DFT results

γ''-NbNi3 [I4/mmm] by DFT-PBEsol => mean atomic volume 11.9 Å³/atom; vs observed: volume 12.14 Å³/atom (diffraction)
Ge3Se4O2 [P1] by DFT-HSE06 => theoretical band gap Eg 2.25 eV
Cu3Ta [P6_3/mmc] by M11-L => DOS near EF (about ±0.2 eV) 0.801 states/eV per atom
ZrGe5N8 [R-3m] by DFT-r2SCAN => a-axis lattice constant 5.947 angstrom, unit-cell parameter c 14.59 angstrom, ρ 6.315 g/cm^3, mean nearest-neighbor separation 1.944 angstrom
NaCsS [P-6m2] by DFT-PBEsol => E_form -1.03 eV per atom
Rh2RuCuTa8 [I4/mmm], in the Zr8CuRuRh2 lattice by SOGGA11 => DOS near EF (about ±0.4 eV) 1.159 states/eV per atom
GaSe [Fm-3m] by DFT (LDA) => mean atomic volume 19.5 Å³/atom; vs observed: GaSe (P63/mmc): volume 24.13 Å³/atom (diffraction)
Pd3Ti [I4/mmm] by DFT-HSE06 => mean atomic volume 14.8 Å³/atom; vs observed: Pd3Ti (Pm-3m): volume 13.94 Å³/atom (diffraction)
YScGa2 [Amm2] by DFT-PBEsol => aggregate shear-wave velocity VS 2.900 km/s, Debye temperature from elastic constants 345.8 K
BaCuSnGe2 [I4mm] by BEEF-vdW => DOS near EF (about ±0.2 eV) 0.302 states/eV per atom
Zn2HgMgTe4 [I-42m] by DFT-HSE06 => mean atomic volume 31.7 Å³/atom
AlInMgO4 [R3m], +2% uniaxial deformation along [0001], cell otherwise fixed by vdW-DF-C09 => theoretical direct band gap 2.669 eV
HgCd4SeTe4 [R3m] by Stillinger-Weber (force field) => bulk modulus K 45 GPa
AgCu3 [I4/mmm] by HSEsol => DOS near EF (about ±0.2 eV) 0.226 states/eV per atom, mean Fermi velocity ⟨vF⟩ 13.87 10⁵ m/s
Zr3Pt4P4 [I-42m] by DFT-PBEsol => Debye temperature from elastic constants 258.0 K
Ca6S5Se [C2/m] by DFT-PBEsol => bulk modulus K 60 GPa